Simulation summary

crystal, space group, system, functional, remark, result, experiment
La2Sc, R32, "(10-10) surface, 7.1 Å film", HSE06, doubtful: it includes the strain energy of another functional's geometry, surface energy 0.8 J/m², -
ordered Mg0.75Zn0.25O, "Cm, #8", -, HISS, -, computed band gap 5.3 eV, -
Ni2AuSn, I4/mmm, "As substituting for Sn, 1 in 8", SevenNet-l3i5 (machine-learned potential), doubtful: it relaxed to a cell whose proportions differ from the given one's by over 8%, substitution energy 0.5 eV, -
InGa5P3As3, "Pmm2, #25", -, HSE06, -, computed widest gap near the Fermi level 1.741 eV; computed gap between filled and empty levels 1.741 eV, -
Ca2SnO4(100) surface, "Pbam, #55", 11.5 Å film, SG4, -, ionization potential 5.4 eV, -
YMnFeGe2, -, "(100) surface slab, about 8 Å thick, with Cu for the outermost Mn", PBEsol, -, mean distance to the nearest neighbour 2.452 Å; height between the outermost atoms 6.312 Å; distance from a replaced site to the nearest atom of the rest of the film 2.307 Å, -
Sc5Fe, "P-1, #2", -, HISS, -, computed band gap 0.0 eV, -
SrRuO3, "P6_3/mmc, #194", -, LDA, -, net moment 0.0 μB per atom, "SrRuO3 (orthorhombic distorted perovskite (GdFeO3 type), Pnma): saturation moment per atom 0.28 μB (high-field magnetization)"
D019 La3Al(0001) surface, -, 13.4 Å film, WC, doubtful, density of states within about 0.2 eV of the Fermi level 1.148 states/eV per atom, -
PbCdSnS3, P3m1, "(11-20) surface, 8.1 Å film", HSE06, -, surface energy 0.1 J/m², -
TaReSi(10-10) surface, "P-62m, #189", 5.9 Å film, HSE06, -, computed band gap 0.0 eV, "bulk TaReSi (Ima2): band gap 0 eV (a metal, no gap)"
SrSn4(110) surface, "Cmcm, #63", 9.1 Å film, HSE06, -, density of states within about 0.2 eV of the Fermi level 0.431 states/eV per atom, -
BaGaSnH(11-20) surface, "P3m1, #156", 11.3 Å film, HSE06, -, computed band gap 0.8 eV, -
CrAs2(110) surface, "C2/m, #12", 8.8 Å film, r2SCAN, doubtful, density of states within about 0.2 eV of the Fermi level 0.798 states/eV per atom, -
Ca3HfZr2N6(100) surface, "C2/m, #12", 14.1 Å film, HSE06, -, mean distance to the nearest neighbour 2.244 Å; distance between the film's outermost nuclei 12.01 Å; shortest distance between two atoms 2.088 Å, -
Sc3RuCo2Sn3, P-62m, "Bi substituting for Sn, 1 in 9", HSE06, -, density of states within about 0.4 eV of the Fermi level 0.272 states/eV per atom; spin polarisation near the Fermi level -5.80 %; net spin moment of the cell 6.611 μB; largest spin moment on one atom 1.797 μB, -
HfNi2Si2, "I4/mmm, #139", "Pt incorporated on the Ni sublattice, 1 in 10", SCAN, doubtful: it includes the strain energy of another functional's geometry, substitution energy -0.4 eV, -
Ir3Ge, "I4/mcm, #140", -, PBEsol, -, density of states within about 0.4 eV of the Fermi level 0.626 states/eV per atom, -
SrRh2As2, "I4/mmm, #139", -, PBEsol, -, density of states within about 0.2 eV of the Fermi level 0.640 states/eV per atom, -
Rb2PdF3Br, "Amm2, #38", -, r2SCAN, -, computed widest gap near the Fermi level 2.075 eV; computed gap between filled and empty levels 1.682 eV, -
Zr3N, "P-31c, #163", -, PBEsol, -, energy of formation -1.0 eV per atom, -
GaAl7Sb8, P3m1, "Sn substituting for Al (site 3 of 7), 1 in 21", PBEsol, -, computed gap between filled and empty levels 0.000 eV, -
Nb4CoAs, "P4/mcc, #124", -, r2SCAN, -, density of states within about 0.4 eV of the Fermi level 0.742 states/eV per atom, -
LaY14Zr, "P4/mmm, #123", -, PBEsol, -, density of states within about 0.4 eV of the Fermi level 1.492 states/eV per atom, -